First-principles data

In4NPAs2 (space group No. 6) by PET-OMAD-S (machine-learned potential) → ΔH_f -0.05 eV per atom
Hf2TaNbC4 (space group No. 12) by r²SCAN → cell volume per atom 11.8 Å3/atom
ordered Ga0.5Al0.5As (space group No. 156) by r²SCAN → calculated E_g 1.19 eV
Al3B3N4As2 (space group No. 8) by LDA → near-Fermi-level density of states (DOS, window half-width ≈ 0.4 eV) 0.184 states/eV per atom
Pd2FeNiO4 (space group No. 12) by PET-OMat-S (machine-learned potential) (remark: without LO-TO splitting) → highest optical phonon frequency at Γ 641 cm-1
Ge2CO2 (space group I-4m2) by MACE-MPA-0+D3(BJ) (machine-learned potential) (remark: without LO-TO splitting) → highest optical phonon frequency at Γ 662 cm-1
V2O5 (space group No. 25) by PBEsol → cell volume per atom 10.4 Å3/atom [measured: V2O5 (Pmmn): volume 12.80 Å³/atom (292 K, diffraction)]
CaPdF6 (space group No. 148) by WC → calculated E_g 2.20 eV
In2Ga2P3Sb (space group No. 38), under uniaxial strain of -0.8% in the [100] direction by LDA → elastic strain energy 0.475 meV per atom, axial stress under uniaxial loading (tensile positive) -0.786 GPa
Ru6Ir (space group P-3m1) by r²SCAN → near-Fermi-level density of states (DOS, window half-width ≈ 0.4 eV) 0.812 states/eV per atom
ordered W0.5Mo0.5Se2 (space group No. 51), +1% biaxial strain parallel to (001) by HSE06@PBE → calculated minimum vertical band gap 1.557 eV [measured: unstrained W0.5Mo0.5Se2 (alloy, P63/mmc): smallest direct gap 1.56 eV (optical absorption at room temperature)]
HfSiO4 (space group F-43m) by PBEsol → conduction-band effective mass 0.65 m₀
Sn2GeSiO6 (space group R3) by SevenNet-l3i5 (machine-learned potential) → Hill shear modulus 17.96 GPa, Young's modulus (Voigt–Reuss–Hill average) 45.99 GPa, C11 174.4 GPa, C12 55.11 GPa, C13 4.02 GPa, C33 16.41 GPa
In2GaAlP4 (space group Cm) by revTPSS (remark: doubtful: it includes the strain energy of another functional's geometry) → ΔH_f -0.28 eV per atom
antifluorite Na2Te, under uniaxial strain of +0.8% in the [111] direction by GW (G0W0@PBE) → calculated minimum vertical band gap 3.335 eV
B2 NiAl (space group Pm-3m), -2% uniaxial strain along [111] by PBEsol → near-Fermi-level density of states (DOS, window half-width ≈ 0.2 eV) 0.401 states/eV per atom, mean magnitude of the group velocity on the Fermi surface 7.495 10⁵ m/s, elastic strain energy 4.893 meV per atom, axial stress under uniaxial loading (tensile positive) -6.783 GPa
AgIn2 (space group No. 140) by rev-vdW-DF2 → cell volume per atom 25.2 Å3/atom [measured: volume 22.17 Å³/atom (diffraction)]
ordered W0.6Mo0.4N (space group No. 8), -1% biaxial strain parallel to (100) by r²SCAN → longest N bond length in the first coordination shell 2.230 Å, ε_zz (z normal to the (100) plane) 0.946 %
h-BN, under uniaxial strain of +2% in the [0001] direction by rev-vdW-DF2 → elastic strain energy 0.207 meV per atom, axial stress under uniaxial loading (tensile positive) 0.637 GPa
Na2GeO3 (space group Cmc21), +3% biaxial strain in the (001) plane by PET-OMat-S (machine-learned potential) → cell volume per atom 14.9 Å3/atom [measured: unstrained Na2GeO3 (Cmc21): volume 13.83 Å³/atom (diffraction)]
Au10CdSn (space group No. 5), -1.5% biaxial strain parallel to (001) by PBE → near-Fermi-level density of states (DOS, window half-width ≈ 0.4 eV) 0.325 states/eV per atom, elastic strain energy 3.687 meV per atom, average in-plane stress (tensile positive) -1.624 GPa
R8 Ge, +3% biaxial strain parallel to (0001) by r²SCAN → near-Fermi-level density of states (DOS, window half-width ≈ 0.2 eV) 0.104 states/eV per atom
alpha-Ge3N4, -2% biaxial strain parallel to (0001) by r²SCAN → a-axis lattice constant 8.057 Å, length of lattice vector c 6.025 Å, calculated density 5.372 g cm⁻³, average nearest-neighbour interatomic distance 1.819 Å, shortest bond length from Ge to its first coordination sphere 1.809 Å, longest Ge bond length in the first coordination shell 1.842 Å [measured: unstrained Ge3N4 (P31c): a = 8.202, c = 5.941 Å (powder); unstrained Ge3N4 (α, P31c): density 5.25 g/cm³]
AuO2 (space group Cmcm) by PBE+D3(BJ) → near-Fermi-level density of states (DOS, window half-width ≈ 0.2 eV) 0.775 states/eV per atom
Ge4SSe3 (space group Pm), +2.4% biaxial strain in the (001) plane by rev-vdW-DF2 → a-axis lattice constant 8.935 Å, lattice parameter b 3.932 Å, length of lattice vector c 10.80 Å, calculated density 4.899 g cm⁻³, average nearest-neighbour interatomic distance 2.545 Å, shortest bond length from Se to its first coordination sphere 2.572 Å
δ-HfN by PBE → a-axis lattice constant 4.534 Å, calculated density 13.71 g cm⁻³, average nearest-neighbour interatomic distance 2.267 Å [measured: a = 4.51 Å (cubic, combustion-synthesized powder), density 13.84 g/cm³ (cubic, theoretical)]
InGaScAlO6 (space group No. 8), +0.75% biaxial strain parallel to (001) by PBE (remark: doubtful) → direction-averaged hole mass m_h (harmonic mean) 2.323 m₀
Na2VF6 (space group C2/m) by PET-OMat-S (machine-learned potential) → cell volume per atom 14.9 Å3/atom
CrVO4-type PVO4 (space group Cmcm), no spin by PBEsol → relative energy vs. FM start 391.7 meV per V atom
Si2CO6 (space group No. 5) by HSE06@PBE → calculated minimum vertical band gap 8.234 eV
In2ScAlO6 (space group No. 187) by MACE-MPA-0 (machine-learned potential) → wavenumber of the lowest-lying optical phonon at the Brillouin zone centre (negative if imaginary) 80.73 cm-1
In2GaAlN4 (space group No. 156) by MS2 → direction-averaged hole mass m_h (harmonic mean) 0.281 m₀